{"compound": "LaScBr4Cl2", "space_group": "Pm, #6", "system": "uniaxially strained by -0.75% along [001]", "method": "SCAN", "remark": "doubtful: the cell may not be fully relaxed", "directionally averaged hole effective mass (harmonic mean) [mₑ]": 2.224}
{"compound": "PbCd5S2Se4", "space_group": "Cm, #8", "system": "uniaxially strained by +1.5% along [010]", "method": "DFT (r2SCAN)", "maximum first-shell Cd–neighbour separation r_max [Å]": 2.705, "average transverse strain [%]": -0.492}
{"compound": "MgSiN2 (magnesium silicon nitride)", "space_group": "R3m, #160", "system": "(0001) biaxial strain, ε = -1.5%", "method": "HSE06@PBE", "calculated smallest direct gap [eV]": 3.001, "measured": "MgSiN2 (Pna21): smallest direct gap 6.35 eV (film, optical transmittance)"}
{"compound": "WMoCSi", "space_group": "P3m1, #156", "method": "PET-MAD-S 1.6 (machine-learned potential)", "min. optical phonon freq. at Γ (imag. as negative) [cm^-1]": 161.3}
{"compound": "AlCl3 (aluminum chloride)", "space_group": "C2/m, #12", "method": "GW (G0W0 from PBE)", "calculated energy gap [eV]": 7.86}
{"compound": "Ga3PSb2", "space_group": "Imm2, #44", "system": "(010) biaxial strain, ε = -3.6%", "method": "DFT (r2SCAN)", "remark": "without LO-TO splitting", "top zone-centre optical mode [cm^-1]": 363}
{"compound": "CaSrTi2O6", "space_group": "P4/mmm, #123", "system": "with the lattice vectors of CaSrHf2O6", "method": "DFT-PBEsol", "average nearest-neighbor distance [Å]": 2.198, "average nearest-neighbor distance at the 6-coordinate Ti site [Å]": 2.039}
{"compound": "WO3 (tungsten trioxide)", "space_group": "Cmcm, #63", "method": "CHGNet 0.3.0+D3(BJ) (machine-learned potential)", "atomic volume [Å³ per atom]": 16.1, "measured": "WO3 (P21/c): volume 13.24 Å³/atom (diffraction)"}
{"compound": "GaAlNP", "space_group": "Pmm2, #25", "system": "(001) biaxial strain, ε = +0.5%", "method": "DFT-PBEsol", "calculated energy gap [eV]": 0.00}
{"compound": "cubic aluminum antimonide", "system": "(001) biaxial strain, ε = +2%", "method": "DFT-PBE", "atomic volume [Å³ per atom]": 30.9, "measured": "unstrained AlSb (F-43m): volume 28.86 Å³/atom (diffraction)"}
{"compound": "ordered Zr0.5Ti0.5O2", "space_group": "P-4m2, #115", "system": "under 10 GPa", "method": "PET-OMat-S (machine-learned potential)", "remark": "without LO-TO splitting", "top zone-centre optical mode [cm^-1]": 690, "measured": "Zr0.5Ti0.5O2 (zirconium titanate, Zr/Ti disordered, Pbcn) at ambient pressure: highest zone-centre phonon 790 cm⁻¹ (powder, Raman spectroscopy)"}
{"compound": "Ca2Mn2CuO5", "space_group": "Cmmm, #65", "method": "DFT (r2SCAN)", "maximum local spin moment [μ_B]": 4.180}
{"compound": "SnBi2S2Te2", "space_group": "I-4m2, #119", "method": "DFT-PBE", "formation energy from the elements [eV/atom]": -0.14}
{"compound": "ZrAlN", "space_group": "P31m", "method": "MACE-MPA-0 (machine-learned potential)", "min. optical phonon freq. at Γ (imag. as negative) [cm^-1]": 115.4}
{"compound": "CuSbTe2", "space_group": "R-3m", "method": "HSE03", "calculated energy gap [eV]": 0.00}
{"compound": "Cd3Zn2S3Se2", "space_group": "Cm", "method": "DFT-PBEsol", "remark": "without LO-TO splitting", "top zone-centre optical mode [cm^-1]": 313}